DFT results

TPSSh gives Na3As-type Na3Sb (under an applied pressure of 8 GPa) a calculated smallest direct gap of 1.749 eV. When Na3Sb (hexagonal, P63/mmc) is measured, the band gap is 1.1 eV (n-type photocathode).
DFT (PBEsol) gives ordered Hf0.25Ti0.75O2 (C222) a calculated smallest direct gap of 2.280 eV.
DFT-LDA predicts that Ba2FHI2 (P-4m2) has a calculated smallest direct gap of 3.419 eV.
DFT (PBEsol) predicts that wurtzite BP (P63mc) (+3% uniaxial strain along [11-20]) has a calculated smallest direct gap of 2.312 eV. Experiment gives BP (F-43m) a smallest direct gap of 4.25 eV (film, photo- and electroreflectance).
HSE06 hybrid DFT gives CaN2Si (I-42d) a calculated smallest direct gap of 5.604 eV. In the lab, CaN2Si (Pbca) shows an optical gap of 4.5 eV (at an unstated temperature, by diffuse reflectance).
GAM predicts that Sr2GeSe4 (Ama2) has a calculated smallest direct gap of 1.968 eV. Experimentally, it has a band gap of 2.0 eV (optical).
HSE06 hybrid DFT predicts that Al4As2PSb (R3m) (under an applied pressure of 1.5 GPa) has a calculated smallest direct gap of 1.438 eV.
r2SCAN+rVV10 gives Se3Y2 (R-3m) a calculated smallest direct gap of 2.637 eV.
MS2 predicts that AlN2Y (P3m1) (uniaxial [1-100] strain of -1.5%) has a calculated smallest direct gap of 2.755 eV.
r2SCANh gives GaLiSSe (I212121) (biaxially strained by -3% in the (010) plane) a calculated smallest direct gap of 3.847 eV, an energy relative to the unstrained cell of 8.950 meV/atom and a mean in-plane stress, positive in tension of -2.311 GPa.
rVV10 predicts that In2S3 (C2/m) has a calculated smallest direct gap of 0.410 eV. Measurements on In2S3 (β, I41/amd) find a smallest direct gap of 2.03 eV (300 K, optical).
DFT (PBEsol) gives AlAuCs2H6 (Cm) (fixed Cs2AuGaH6 cell) a calculated smallest direct gap of 3.492 eV.